Calculated properties

According to PET-OMat-S (machine-learned potential), Co2Ni2Ru (#166) (remark: not the ground state) has a G_Hill of 105.7 GPa, an E_Hill of 268.0 GPa, an elastic stiffness c11 of 371.9 GPa, an elastic stiffness c12 of 134.6 GPa, an elastic stiffness c13 of 89.28 GPa and an elastic stiffness c33 of 362.9 GPa.
In experiments on CdS (P63mc), the shear modulus is 15 GPa, the Young's modulus is 45 GPa, the C11 is 90.7 GPa, the C12 is 58.1 GPa (hexagonal, single crystal), the C13 is 46.3 GPa (wurtzite) and the C33 is 93.6 GPa (hexagonal, single crystal, constant electric field). At the SevenNet-0 (machine-learned potential) level, wurtzite CdS (#186) shows a G_Hill of 13.51 GPa, an E_Hill of 37.29 GPa, an elastic stiffness c11 of 70.04 GPa, an elastic stiffness c12 of 45.31 GPa, an elastic stiffness c13 of 38.11 GPa and an elastic stiffness c33 of 83.53 GPa.
At the RPBE level, InGaAsSb (#25) shows a G_Hill of 25.89 GPa and an E_Hill of 64.50 GPa.
According to PET-OMat-S (machine-learned potential), BaZn2B2 (#139) has a G_Hill of 39.45 GPa, an E_Hill of 96.27 GPa, an elastic stiffness c11 of 167.3 GPa, an elastic stiffness c12 of -6.71 GPa, an elastic stiffness c13 of 34.24 GPa and an elastic stiffness c33 of 73.83 GPa.